DFT results

compound & symmetry & theory & volume [Å³ per atom] & experiment \\
\hline
CoCsSbCl6 & P312 & r²SCAN+U+rVV10 & 32.6 & - \\
PdMnLi4O6 & C2 & r²SCAN+U & 8.6 & - \\
CaRa4Cl10 & I4/m & r²SCAN+rVV10 & 32.7 & - \\
CrLa2LiO6 & P-1 & r²SCAN+U & 13.9 & - \\
In2IrLa3 & Cmmm & DFT-r2SCAN & 30.7 & - \\
HgPuS2O8 & C2/m & r²SCAN+rVV10 & 16.9 & - \\
Mn(NH3)2F2 & C2/m & r²SCAN+U+rVV10 & 8.1 & - \\
Ti6VIr5 & Immm & DFT-r2SCAN & 14.7 & - \\
Al & I4/mmm & DFT-r2SCAN & 16.4 & Al (Fm-3m): volume = 16.41 Å³/atom (diffraction) \\
WNbRbO6 & Imma & DFT-r2SCAN & 15.5 & - \\
TiNiRuRh & Pmmm & DFT-r2SCAN & 13.1 & - \\
UTe2Cl2 & C2/m & r²SCAN+rVV10 & 31.8 & - \\
tetragonal PbBaO3 & I4/mcm & DFT-r2SCAN & 15.8 & PbBaO3 (C2/m): volume = 15.47 Å³/atom (diffraction) \\
BaHCl3 & P21/c & r²SCAN+rVV10 & 25.4 & - \\
CsRb2ThBr8 & P2/m & r²SCAN+rVV10 & 36.5 & - \\
FeNbLiSi & F-43m & DFT-r2SCAN & 12.1 & - \\
InPd4Fe & C2/m & DFT-r2SCAN & 15.3 & - \\
C7H8N2O3S & P-1 & r²SCAN+rVV10 & 9.4 & volume = 9.81 Å³/atom (110 K, diffraction) \\
CuCoZrS4 & Imma & DFT-r2SCAN & 17.9 & - \\
CoNbB4 & P6/mmm & DFT-r2SCAN & 8.2 & - \\
Gd3CBr5 & P-1 & r²SCAN+rVV10 & 28.2 & - \\
Rb2Te3 & Immm & r²SCAN+rVV10 & 39.0 & Rb2Te3 (Pnma): volume = 40.83 Å³/atom (diffraction) \\
BaIrIn4 & Pmma & DFT-r2SCAN & 25.6 & volume = 25.03 Å³/atom (273 K, diffraction) \\
Ba2SrLaO4 & P2/m & DFT-r2SCAN & 18.9 & - \\
Ga4Au4Ba & P42/nmc & DFT-r2SCAN & 20.8 & - \\
Y3Mg3Rh2Ag & P-62m & DFT-r2SCAN & 21.4 & - \\
Ca3Au3In & C2/m & DFT-r2SCAN & 25.2 & - \\
Au5Pt3 & P2/m & DFT-r2SCAN & 16.8 & - \\
LiAg5Br8 & I-4 & r²SCAN+rVV10 & 25.0 & - \\
Pd2CoSe4 & Imma & DFT-r2SCAN & 19.5 & - \\
MgHoRbCl6 & P-31c & r²SCAN+rVV10 & 30.3 & - \\
Cu2Na3KAs2 & Pm & DFT-r2SCAN & 22.6 & - \\